First-principles data

| Crystal | Case | Theory | Remark | Result | experiment |
|---|---|---|---|---|---|
| the gas-phase reaction Ni(CH2CHCH2)Cp → NiCp + CH2CHCH2 | - | optB88-vdW//PBE0-D3(BJ) | not checked against measurements | reaction enthalpy at 298 K 347.1 kJ/mol | - |
| Si at the coincidence boundary between Mo (110) and hexagonal wurtzite AlN (000-1) terminated by N | interfacial solute density of one atom per 0.84 nm², 6:5 surface cells in coincidence at 19.5°, AlN side strained by 1.4% and -0.6% | DFT (r2SCAN) | not checked against measurements; an idealized interface, with no sites tried inside the AlN; includes a transfer of charge that parted faces wouldn't have | free-surface segregation energy from a substitutional site in bulk Mo (negative if bound) (solute on the AlN fracture surface) -3.26 eV | - |
| ZrAl3-type MgPd$_{3}$ | - | DFT (r2SCAN) | - | lattice constant a 3.929 Å; lattice constant c 15.742 Å | a = 3.923, c = 15.653 Å (powder X-ray diffraction) |
| InGaZnO$_{4}$ with an amorphous structure | Zn atom (neighbours O at 1.99, 2.01, 2.08 and 2.08 Å; nearest metal Ga at 2.86 Å; 2.27 Å from the defect) at an O vacancy (charge +2; the missing O was bonded to 1 Ga and 2 Zn; nearest metals Zn at 2.3 Å, Zn at 3.0 Å, Ga at 3.4 Å, Zn at 3.5 Å and Ga at 3.6 Å) | r2SCAN ΔSCF | not checked against measurements; a learned potential made the glass; includes a lasting rearrangement of the glass; without the cell's charged background, about 0.2 eV higher per unit of positive charge | core-level Zn 2p binding-energy shift (relative to its element's mean in the defect-free film) 0.97 eV | - |
| gas-phase abstraction Ir(EtCp)(cod) + CH3 → Ir(cyclo[C(CH2CH2)CHCHCHCH])(cod) + CH4 | cod: 1,5-cyclooctadiene | ωB97M-V//ωB97X-D3(BJ) | - | Eckart tunneling factor at the highest transition state (100 °C) 15; Eckart tunneling factor at the highest transition state (200 °C) 4.6; Eckart tunneling factor at the highest transition state (300 °C) 2.7; Eckart tunneling factor at the highest transition state (400 °C) 2.1 | - |
| Mo(110) with 14.3 × 10¹⁴ F atoms/cm² adsorbed onto its 0.5 ML (2×1) phase of threefold-hollow O | removal of one surface atom as MoOF4(g), cell area 1.12 nm² | RPBE//r2SCAN+rVV10 | not checked against measurements; a rebuilt layer, which a real surface needn't reach; an upper bound | removal energy (at the easiest site found, with any ligands taken from the surface) 0.57 eV | - |
| GaN (gallium nitride) | point defect Sb$_\text{N}$, most stable geometry for each charge state | hybrid DFT (HSE06) | the spin is unsure; it may have changed its form; not checked against measurements | transition level above the valence band top at +2% biaxial strain in the (001) plane (+2/+1) 0.461 eV | - |
| amorphous In-Ga-Zn-O (In:Ga:Zn = 3:1:2) | Zn atom (bonded to 4 O; 3.20 Å from the defect) at an O vacancy holding two H (charge 0; as two H on metals; the missing O was bonded to 2 In and 1 Ga; nearest metals Ga at 1.8 Å, In at 2.1 Å, In at 2.4 Å, Ga at 3.4 Å and Zn at 3.5 Å) | DFT (r2SCAN) | such values missed their lab check; a learned potential made the glass | quadrupole coupling C_Q of ⁶⁷Zn 19.8 MHz; field-gradient asymmetry η 0.62 | - |
| Pca2₁ ZrO$_{2}$ with 6.25% Ge on the cation sites | (111)-oriented film at -2% epitaxial strain, biaxial, one Zr$_{30}$Ge$_{2}$O$_{64}$ special quasirandom structure, uniform switching through the t-phase | r2SCAN+rVV10 | not checked against measurements | energy of the reversed state relative to the start, with the dopants left in place -2.6 meV per formula unit; spontaneous polarization (half the charge switched along c) 45.5 μC/cm²; spontaneous polarization (normal to the film) 27.3 μC/cm² | - |
| amorphous In-Ga-O with In:Ga = 3:1 | O atom (bonded to 4 In; 3.24 Å from the defect) at an O vacancy (charge +2; the missing O was bonded to 3 In and 1 Ga; nearest metals In at 2.4 Å, In at 2.4 Å, In at 2.7 Å, Ga at 3.0 Å and Ga at 3.5 Å) | DFT (r2SCAN) | not checked against measurements; a learned potential made the glass; includes a lasting rearrangement of the glass; without the cell's charged background, about 0.2 eV higher per unit of positive charge; with the core hole its sign may differ | initial-state O 1s binding-energy shift (relative to its element's mean in the defect-free film) -0.05 eV; initial-state O 1s binding-energy shift (relative to the same atom without the defect) -0.24 eV | - |
| monoclinic HfO$_{2}$ (P21/c) alloyed with Sc and P at 9.38% and 9.38% of the metal sites, respectively | unstressed, disorder represented by a single Hf$_{26}$Sc$_{3}$P$_{3}$O$_{64}$ quasirandom cell | r2SCAN+rVV10 | - | mean Bader charge of Sc 2.11 e; mean Bader charge of Hf 2.72 e; mean Bader charge of P 3.78 e; mean Bader charge of O -1.38 e | - |
| S–La pair (neutral atoms, isolated) | lab energies for La on stationary S, classical scattering off the repulsive wall of the lowest electronic state found | scalar-relativistic r2SCAN | not checked against measurements | nuclear stopping cross section (at 533 eV) 750 eV Å²; nuclear stopping cross section (at 1600 eV) 1350 eV Å²; nuclear stopping cross section (at 5333 eV) 2200 eV Å²; nuclear stopping cross section (at 15998 eV) 3200 eV Å² | - |
| SiCl4 adsorbed on Si(111), with one F on each top Si atom | coverage 0.87 per nm², intact | RPBE-D3//r2SCAN+rVV10 | not checked against measurements; an idealized termination | adsorption energy (negative if bound) -0.25 eV | - |
| gas-phase reaction TiBr$_{4}$ + HI → TiBr$_{3}$I + HBr | - | r2SCAN-D4//ωB97X-D3(BJ) | the same calculation in ωB97M-V missed its lab check on transition metals' reaction enthalpies | reaction enthalpy at 298 K 10.9 kJ/mol | - |
| near-interface oxygen vacancy in a-HfO$_{2}$/a-InGaZnO$_{4}$ | interface 2, depth 1.8 Å into a-HfO$_{2}$, 3 hafnium neighbors | hybrid DFT (HSE06) | one site in one model; shallow levels aren't counted; the defect moves or rebonds away from this site; a lower structure may be missing | stable charge across the gap of amorphous InGaZnO4 2 e | - |
| wurtzite-type Al$_{0.75}$Sc$_{0.25}$N containing Ge at 12.5% of cation sites and charge-balancing cation vacancies at 4.17% of cation sites | unstressed, disorder represented by a single Al$_{28}$Sc$_{12}$Ge$_{6}$N$_{48}$ quasirandom cell | r2SCAN+rVV10 | - | effective coordination number of Al 3.9; mean bond length of Al 1.893 Å; effective coordination number of Ge 3.9; mean bond length of Ge 1.875 Å; effective coordination number of Sc 4.1; mean bond length of Sc 2.088 Å | - |